First-principles data

Mg5Ge (R32)
functional: DFT-PBEsol
density of states within about 0.2 eV of the Fermi level: 0.412 states/eV per atom

ordered Hf0.5Ti0.5N (P-3m1), (10-10) surface, film 7.9 angstroms in thickness
functional: DFT-PBE
density of states within about 0.2 eV of the Fermi level: 0.397 states/eV per atom

Sc2In (P63/mmc), (10-10) surface, film 4.3 angstroms in thickness
functional: DFT-PBEsol
density of states within about 0.2 eV of the Fermi level: 1.481 states/eV per atom

HfVN2 (P-6m2), (11-20) surface, 8.9 Å film
functional: DFT-PBEsol
density of states within about 0.2 eV of the Fermi level: 0.564 states/eV per atom

Li2AgSn (Fm-3m), (110) surface, 4.5 Å film
functional: DFT (LDA)
remark: doubtful
density of states within about 0.2 eV of the Fermi level: 0.420 states/eV per atom

ordered CdS0.5Se0.5 (R-3m)
functional: DFT-PBEsol
density of states within about 0.2 eV of the Fermi level: 0.231 states/eV per atom
mean Fermi velocity: 3.189 10⁵ m/s

Al, (110)-oriented film, t ≈ 7 Å, outermost Al atoms replaced with Ag
functional: DFT-PBE
density of states within about 0.2 eV of the Fermi level: 0.345 states/eV per atom

tetragonal WSi2, (110) surface, film 9.0 angstroms in thickness
functional: optB88-vdW
density of states within about 0.2 eV of the Fermi level: 0.472 states/eV per atom

CoTi (Pm-3m), (110) surface, film 8.3 angstroms in thickness
functional: DFT-PBEsol
remark: doubtful
density of states within about 0.2 eV of the Fermi level: 0.878 states/eV per atom

CoPdGeSi (P21), (100) surface, film 14.1 angstroms in thickness
functional: DFT-PBEsol
density of states within about 0.2 eV of the Fermi level: 0.534 states/eV per atom

3R-NbS2, two-dimensional structure, 4 layers thick
functional: DFT (r2SCAN)
density of states within about 0.2 eV of the Fermi level: 0.833 states/eV per atom

LiCoAs (P4/nmm), (001) surface, film 18.2 angstroms in thickness
functional: DFT (LDA)
density of states within about 0.2 eV of the Fermi level: 0.761 states/eV per atom

GeSb (Fm-3m), (001) surface, film 8.6 angstroms in thickness
functional: DFT (LDA)
density of states within about 0.2 eV of the Fermi level: 0.483 states/eV per atom

Sr2CuO4 (I4/mmm), (001) surface, film 12.1 angstroms in thickness
functional: DFT-PBE
remark: doubtful
density of states within about 0.2 eV of the Fermi level: 0.304 states/eV per atom

ZrTaC2 (P4/mmm), (110) surface, film 6.8 angstroms in thickness
functional: DFT-PBEsol
density of states within about 0.2 eV of the Fermi level: 0.284 states/eV per atom

MoAlB MAB phase (Cmcm), (001) surface, 10.8 Å film
functional: DFT-PBE
density of states within about 0.2 eV of the Fermi level: 0.413 states/eV per atom

HfZr2N3 (P-3m1), (10-10) surface, film 11.1 angstroms in thickness
functional: DFT-PBEsol
density of states within about 0.2 eV of the Fermi level: 0.389 states/eV per atom

Co2PtAl (Pmmm), (110) surface, film 8.5 angstroms in thickness
functional: DFT-PBE
density of states within about 0.2 eV of the Fermi level: 1.283 states/eV per atom
spin polarisation near the Fermi level: -66.02 %
largest spin moment on one atom: 1.527 μB

MoN (P63/mmc)
functional: DFT (LDA)
density of states within about 0.2 eV of the Fermi level: 0.385 states/eV per atom

WMo (Cmmm)
functional: WC
density of states within about 0.2 eV of the Fermi level: 0.546 states/eV per atom

AgAl3, (010)-oriented film, film thickness ~12 Å, {110}-oriented with respect to the parent cubic axes, Cu in place of the outermost Ag
functional: PW91
remark: doubtful
density of states within about 0.2 eV of the Fermi level: 0.488 states/eV per atom

L10 CoPt (P4/mmm)
functional: DFT-PBEsol
density of states within about 0.2 eV of the Fermi level: 1.106 states/eV per atom
mean Fermi velocity: 3.952 10⁵ m/s
spin polarisation near the Fermi level: -61.50 %
largest spin moment on one atom: 1.827 μB
experiment: ordered moment 1.7 μB (for Co, on a powder)

AlWRu (P3m1), (11-20) surface, film 7.1 angstroms in thickness
functional: DFT-PBE
density of states within about 0.2 eV of the Fermi level: 0.839 states/eV per atom

PtNi3Al4 (P4/mmm), (110) surface, film 8.2 angstroms in thickness
functional: DFT-PBEsol
density of states within about 0.2 eV of the Fermi level: 0.426 states/eV per atom